Computed values

Compound	Symmetry	System	Functional	Remark	Result	observed
chromium nitride (CrN)	I4/mmm	[110]–[001] shear strain: +0.75%	LDA	-	largest single-site spin moment (m_max) 1.919 Bohr magnetons	unstrained CrN (NaCl type): ordered moment = 2.4 μB (for Cr, low temperature, neutron diffraction)
Zr4C3	R-3m	-	PBE+D3(BJ)	-	V/N 14.6 Å^3/atom	-
Pb₅C₄Ge	Imm2	-	PBEsol+D3(BJ)	-	calculated E_gap 0.00 eV	-
GeSiO4	C2221	+2% uniaxial strain along [001], other dimensions held	PBE	-	directionally averaged hole effective mass (harmonic mean) 2.587 mₑ	-
lithium iron nitride (Li₃FeN₂)	Ibam	at p = 12 GPa	RPBE	-	DOS near EF (about ±0.4 eV) 0.343 states/eV per atom; spin polarisation in the vicinity of the Fermi level -40.40 %; largest single-site spin moment (m_max) 0.738 Bohr magnetons	-
PbZnTe2	-	sheet	AM05	doubtful	conduction band minimum below the vacuum level 4.05 eV	-
CuPt-ordered GaP₀.₅As₀.₅	-	(11-20)-plane biaxial strain: +0.75%	HSE06@PBE	-	calculated E_gap 1.68 eV	unstrained GaP0.5As0.5 (alloy, F-43m): band gap = 2.0 eV (300 K)
ordered Hf₀.₅Ti₀.₅O₂	C2/m	-	PET-OMAD-S (machine-learned potential)	-	V/N 12.6 Å^3/atom	-
C15 Be₂Ta	-	at p = 9 GPa	r²SCAN	-	V/N 10.9 Å^3/atom	-
Ta₅Nb	P2/m	+2.4% strain applied along the [001] axis	RPBE	-	calculated E_gap 0.00 eV	-
BaSc₂TiO₆	R32	-	PBE	-	density 4.547 g/cm^3; mean nearest-neighbour distance 1.988 Å; lattice parameter a 5.657 Å; c 14.67 Å; average Ti-site bond length (3 nearest neighbors) 1.838 Å	-
ordered AlAs₀.₇₅P₀.₂₅	P-43m	-	GFN1-xTB (tight binding)	without LO-TO splitting	top zone-centre optical mode 387 1/cm	-
Li₂FeCoP₂	P-4m2	(001)-plane biaxial strain: -1%	CHGNet 0.3.0 (machine-learned potential)	-	energy relative to the unstrained structure 0.839 meV/atom; average in-plane stress (tensile positive) -1.193 GPa	-
Cs2InScH6	Fm-3m	on the lattice of Cs2InAlH6	PBEsol	-	electron effective mass m* 0.67 mₑ	-
Ba₃ZrSn₂O₉	Cmmm	-	MACE-MPA-0+D3(BJ) (machine-learned potential)	-	V/N 14.6 Å^3/atom	-
CrSBr	-	sheet, +2.4% uniaxial strain in its plane, at right angles to a shortest lattice vector	PBEsol+U	-	conduction band minimum below the vacuum level 6.07 eV	-